- LiInSiTeSe3 in P1: r2SCAN+rVV10 formation enthalpy -0.71 eV atom⁻¹
- Ba1 La3 Sb1 Te3 in No. 123: r2SCAN formation enthalpy -1.81 eV atom⁻¹
- Ta4Nb3Te14 in Ama2: r2SCAN+rVV10 formation enthalpy -0.45 eV atom⁻¹
- Ga18 Mg11 S36 in No. 1: HSE06 formation enthalpy -1.03 eV atom⁻¹
- 2H-molybdenum(IV) selenide: r2SCAN+rVV10 formation enthalpy -0.75 eV atom⁻¹; vs experiment: formation enthalpy = -234.2 kJ/mol (powder, 298.15 K, fluorine-combustion calorimetry)
- O4 Pd3 Tl1 in No. 225: r2SCAN formation enthalpy -0.73 eV atom⁻¹
- Al2 Ba2 La8 O3 Te2 in No. 139: r2SCAN+rVV10 formation enthalpy -1.67 eV atom⁻¹
- B1 Be6 Cl3 F12 in No. 160: r2SCAN formation enthalpy -3.05 eV atom⁻¹
- C3 Hf1 Nb1 Ta1 in No. 44: r2SCAN formation enthalpy -0.82 eV atom⁻¹
- GaSbTe2 in Pnma: r2SCAN+rVV10 formation enthalpy -0.21 eV atom⁻¹
- Mg1 O5 Si2 in No. 60: r2SCAN formation enthalpy -3.02 eV atom⁻¹
- Ti9W9Re8Tc6 in Fm-3m: PBEsol formation enthalpy -0.29 eV atom⁻¹
- HfW2O8 in C2/c: r2SCAN formation enthalpy -2.69 eV atom⁻¹
- Fe9 Ga1 Ni2 in No. 164: r2SCAN formation enthalpy -0.01 eV atom⁻¹
- Al3 Ca1 O7 Sc1 in No. 2: HSE06 formation enthalpy -3.25 eV atom⁻¹
- Pt2AgP in Cmcm: r2SCAN formation enthalpy -0.19 eV atom⁻¹
- Cs3BiS4 in Pnma: r2SCAN formation enthalpy -0.96 eV atom⁻¹
- Al1 Mg7 Sb1 Te7 in No. 25: r2SCAN+rVV10 formation enthalpy -0.90 eV atom⁻¹
- S9 V5 in No. 62: r2SCAN formation enthalpy -1.08 eV atom⁻¹
- Cu1 O2 Rb1 in No. 63: r2SCAN formation enthalpy -1.14 eV atom⁻¹
- Ti9Si12Se2S in Imm2: r2SCAN formation enthalpy -0.76 eV atom⁻¹
- monoclinic arsenic(III) selenide in No. 14: r2SCAN+rVV10 formation enthalpy -0.14 eV atom⁻¹; vs experiment: formation enthalpy = -102.5 kJ/mol (monoclinic, 298.15 K)
- As42 Mo1 Os1 Re16 in No. 8: r2SCAN+rVV10 formation enthalpy -0.11 eV atom⁻¹
- Ag1 Nb2 O6 in No. 71: r2SCAN formation enthalpy -2.23 eV atom⁻¹
- Hf1 Mn3 O24 Se8 in No. 2: HSE06 formation enthalpy -1.20 eV atom⁻¹
- 18H-carborundum in No. 156: HSE06+D3 formation enthalpy -0.35 eV atom⁻¹; vs experiment: SiC (phase not stated): formation enthalpy = -65.3 kJ/mol (298 K)
- Ba4La6Si6O25 in Pm: r2SCAN formation enthalpy -3.44 eV atom⁻¹
- La4 Ni3 O12 in No. 148: r2SCAN formation enthalpy -2.44 eV atom⁻¹
- La5Si2HI in I4/mcm: r2SCAN formation enthalpy -0.76 eV atom⁻¹
- O5 Sr3 Tl4 in No. 12: r2SCAN formation enthalpy -1.82 eV atom⁻¹
- Al4 Cu3 Ga7 H12 N4 Se18 in No. 5: rev-vdW-DF2 formation enthalpy -0.54 eV atom⁻¹
- Al3 Au2 O6 in No. 189: r2SCAN formation enthalpy -2.20 eV atom⁻¹